In2PAs (space group R3m), (11-20) surface, 6.4 Å film | DFT-LDA (remark: doubtful: it includes the strain energy of another functional's geometry) | surface energy γ: 0.76 J/m^2
TiTaAl6 (space group P4/mmm, No. 123), neutral interstitial N atom (N(i)), 32-atom cell, from the pure elements | MACE-MPA-0 (machine-learned potential) | defect formation enthalpy ΔHf: -1.22 eV
(100) La4N2Se3 surface (space group Pnnm, No. 58), 14.4 Å film | GGA-PBEsol | ionization energy: 3.29 eV
(100) HfO2 surface (space group Pca21, No. 29), 10.4 Å film | RPBE | conduction band minimum below the vacuum level: 2.58 eV [observed: HfO2 (phase not stated): electron affinity 2.7 eV]
(010) orthorhombic PdGe surface, 7.2 Å film | GGA-PBE | average DOS within approximately ±0.4 eV of the Fermi level: 0.436 states/eV per atom
ordered Hf0.5Zr0.5BrCl3 (space group P1, No. 1) | DFT-LDA (remark: doubtful: it includes the strain energy of another functional's geometry) | formation energy: -1.95 eV per atom
InGa2Al3N6 (space group Cm, No. 8) | SCAN (remark: doubtful) | direction-averaged hole mass mh (harmonic mean): 0.679 mₑ
ordered Si1.5Ge0.5C (space group P3m1, No. 156) | GGA-PBEsol | average DOS within approximately ±0.4 eV of the Fermi level: 0.190 states/eV per atom
(110) β1-NiZn surface, 3.8 Å film | DFT-LDA | work function Φ: 4.15 eV
MgSiO3 (space group C2/m, No. 12) | rigid-ion Morse (force field) | mean atomic volume: 9.5 A^3/atom [observed: MgSiO3 (Pbca): volume 10.41 Å³/atom (diffraction)]
(10-10) CsTlI2 surface (space group P-3m1, No. 164), 9.0 Å film | HSE06@PBE | ionization energy: 6.05 eV
Ti3NiSi4 (space group Pm, No. 6), neutral Ti monovacancy (V(Ti)) (8-fold site), 32-atom cell | DFT-LDA (remark: doubtful: the average over energy may be far from the value at the Fermi level itself, and can even change the other way) | average DOS within approximately ±0.4 eV of the Fermi level: 0.571 states/eV per atom
GaAl5P2As4 (space group Cm, No. 8), neutral As-on-P antisite (As(P)), 36-atom cell, from the pure elements | MACE-MPA-0 (machine-learned potential) | defect formation enthalpy ΔHf: 0.27 eV
(100) FeB-type TiSi surface (space group Pnma, No. 62), 6.5 Å film | BLYP | surface energy γ: 1.80 J/m^2
tetragonal WSi2 (space group I4/mmm), (101) surface, 14.9 Å film | AM05 | theoretical Eg: 0.00 eV [observed: WSi2 (hexagonal, P6222): band gap 0.4 eV (film, from temperature dependence of resistivity, resistivity versus temperature)]
Sn3GeS6Se2 (space group C2/m) | GGA-PBE | Sn2S3Se–Ge2S3Se mixing energy (R-3m endmembers as reference): 7.095 meV/atom
La2O3 (space group C2/m), N substituting for O (12-fold site), under -4.5% of biaxial strain in the (11-20) plane, 1 in 15 | PBEsol+D3 | net magnetic moment of the simulation cell (spin only): 1 μB | largest single-site spin moment (m_max): 0.672 μB
ordered In0.25Ga0.5Al0.25Sb (space group Cm, No. 8) | DFT-LDA (remark: doubtful: it includes the strain energy of another functional's geometry) | Ga3AlSb4–In3AlSb4 mixing energy (Cm endmembers as reference): 6.714 meV/atom
(100) ordered ZnSe0.2Te0.8 surface (space group Imm2, No. 44), 8.5 Å film | PBE+D3 | ionization energy: 5.22 eV
SnPt3S2Se6, atomically thin sheet | r2SCAN meta-GGA | formation energy: -0.44 eV per atom
(111) Ru2P surface (space group Fm-3m, No. 225), 15.8 Å film | r2SCAN meta-GGA | avg. NN distance rNN: 2.375 Å | slab thickness between the outermost nuclei: 14.15 Å | smallest interatomic separation: 2.366 Å
(100) GaSb surface (space group I-4m2, No. 119), 11.1 Å film | GGA-PBEsol (remark: doubtful: it includes the strain energy of another functional's geometry) | surface energy γ: 0.42 J/m^2
(100) CoPdGe2 surface (space group P21, No. 4), 4.8 Å film | GGA-PBEsol | average DOS within approximately ±0.2 eV of the Fermi level: 0.807 states/eV per atom
In2GaN3 (space group P3m1), (11-20) surface, 6.8 Å film | HSE06 hybrid DFT | theoretical direct band gap: 1.740 eV